Calculated properties

| Compound | Symmetry | System | Functional | Remark | Result | observed |
|---|---|---|---|---|---|---|
| ZrTa3C4 | No. 12 | ε_biax = +1% in the (001) plane, all other strains zero | PET-OMat-S (machine-learned potential) | - | strain energy per atom 5.014 meV/atom; average in-plane stress (tensile positive) 6.710 GPa | - |
| spiroffite (Mn2Te3O8) | - | - | PBE+U | - | V/N 17 Å3/atom | volume = 15.67 Å³/atom (diffraction) |
| LaCrO3 | No. 62 | using the YCrO3 cell parameters | PBE0 | - | theoretical Eg 4.3 eV | unstrained LaCrO3 (Pnma): band gap = 3.21 eV (powder) |
| Au3CuSn4 | P-3m1 | - | DFT (PBE) | - | V/N 23 Å3/atom | - |
| HfZrMo4N6 | P3m1 | +1.6% biaxial strain in the (0001) plane | DFT (PBE) | - | average DOS within approximately ±0.4 eV of the Fermi level 0.413 states/eV per atom; strain energy per atom 8.848 meV/atom; average in-plane stress (tensile positive) 8.037 GPa | - |
| LaAgOS | No. 156 | - | LAK | doubtful: this method may have relaxed the cell to another structure than the given one | V/N 23 Å3/atom | LaAgOS (P4/nmm): volume = 18.74 Å³/atom (diffraction) |
| HfNbTi2Si4 | No. 47 | -0.75% (100) biaxial strain | MACE-MPA-0 (machine-learned potential) | - | V/N 16 Å3/atom | - |
| sillimanite (Al2SiO5) | - | -1.5% (100) biaxial strain | DFT (PBE) | - | theoretical Eg 5.2 eV | unstrained Al2SiO5 (Pnma): band gap = 9.1 eV (single crystal, XPS valence edge plus core-level electron energy loss onset) |
| SiSn | No. 194 | - | rSCAN | doubtful | average DOS within approximately ±0.2 eV of the Fermi level 0.506 states/eV per atom | - |
| double perovskite Ba2CdWO6 | - | - | PET-OMat-S (machine-learned potential) | - | V/N 15 Å3/atom | - |
| ZrGeSiO6 | P2 | - | DFT (PBE) | - | V/N 19 Å3/atom | - |
| MoFe2B4 | No. 71 | - | r2SCAN meta-GGA | - | magnetization M 0.3 μ_B/atom | - |
| SnGe3Br8 | No. 187 | - | rev-vdW-DF2 | - | V/N 33 Å3/atom | - |
| FeCo2NiB2 | No. 8 | - | PET-OMat-S (machine-learned potential) | without LO-TO splitting | ω_max(Γ) 516 1/cm | - |
| Fe4Co3Ni | No. 123 | uniaxial strain ∥ [110]: +1.5% | DFT (PBE) | - | lattice parameter a 4.044 Å; lattice parameter c 5.645 Å; ρ_calc 8.258 g cm⁻³; mean nearest-neighbour distance 2.463 Å; shortest Ni–neighbor distance in the first coordination shell 2.471 Å; longest Ni–neighbour distance in the first coordination sphere 2.471 Å | - |
| Mg2Zn5S6Se | No. 160 | - | DFT (PBE) | - | orientationally averaged effective hole mass (harmonic average) 0.636 m₀ | - |
| Co2Pt3PdNi2 | No. 25 | ε_biax = -3% in the (100) plane, all other strains zero | optB88-vdW | - | average DOS within approximately ±0.2 eV of the Fermi level 1.403 states/eV per atom; spin polarization near the Fermi level -62.50 %; max. atomic spin moment ms 1.802 μB | - |
| Na2ZnO2 | No. 14 | - | vdW-DF-cx | - | V/N 13 Å3/atom | - |
| SnSi7 | No. 156 | - | DFT (PBEsol) | - | E_f 0.1 eV per atom | - |
| Se | No. 152 | - | PBE+D3 | - | V/N 26 Å3/atom | volume = 27.10 Å³/atom (diffraction) |
| CoSi | No. 216 | - | SevenNet-0 (machine-learned potential) | - | structural energy difference relative to the P213 form 940.1 meV/atom | - |
| paraelectric hexagonal YMnO3 | - | - | revTPSS | - | max. atomic spin moment ms 3.718 μB | YMnO3 (hexagonal, P63cm): ordered moment = 3.24 μB (for Mn, 6 K, neutron powder diffraction) |
| pyrochlore In2Mn2O7 | - | ferromagnetic | SCAN | doubtful: it includes the strain energy of another functional's geometry | E_f -2.0 eV per atom | - |
| Ga2Ge2O7 | No. 227 | - | DFT (PBE) | - | electron effective mass m* 0.17 m₀ | - |
| ZnB4Pb | No. 47 | - | MACE-MPA-0 (machine-learned potential) | doubtful: it relaxed to a cell whose proportions differ from the given one's by over 8% | E_f 0.5 eV per atom | - |
| klockmannite CuSe | P63/mmc | at 6 GPa | DFT (PBEsol) | - | theoretical Eg 0.0 eV | - |
| WMo | Cmmm | -0.75% biaxial strain in the (010) plane | DFT (PBE) | without LO-TO splitting | ω_max(Γ) 248 1/cm | - |
| Ba4Cu2P3Cl3 | No. 12 | - | SevenNet-l3i5 (machine-learned potential) | doubtful: it relaxed to a cell whose proportions differ from the given one's by over 8% | isotropic shear modulus μ (Hill approximation) 9.87 GPa; E_VRH 25.19 GPa | - |
| BaLa2Zr | P-6m2 | - | PET-OMat-S (machine-learned potential) | - | c44 7.74 GPa; Poisson's ratio (Voigt–Reuss–Hill average) 0.343; longitudinal wave velocity of the polycrystalline aggregate 2.340 km/s; speed of sound (shear waves, polycrystal) 1.143 km/s; θD^el 115.5 K | - |
| W3GeSi5 | Fmm2 | +1.5% biaxial strain in the (001) plane | DFT (PBEsol) | doubtful: the average over energy may be far from the value at the Fermi level itself, and can even change the other way | average DOS within approximately ±0.2 eV of the Fermi level 0.093 states/eV per atom | - |
| MnZrO3 | No. 161 | -1% (0001) biaxial strain | DFT (PBE) | - | lattice parameter a 5.351 Å; lattice parameter c 14.75 Å; ρ_calc 5.290 g cm⁻³; mean nearest-neighbour distance 2.063 Å; shortest Zr–neighbor distance in the first coordination shell 2.057 Å; longest Zr–neighbour distance in the first coordination sphere 2.192 Å | - |
| CsBr | No. 194 | - | r2SCAN+D3(BJ) | - | E_f -2.1 eV per atom | CsBr (Pm-3m): formation enthalpy = -400 kJ/mol (298 K) |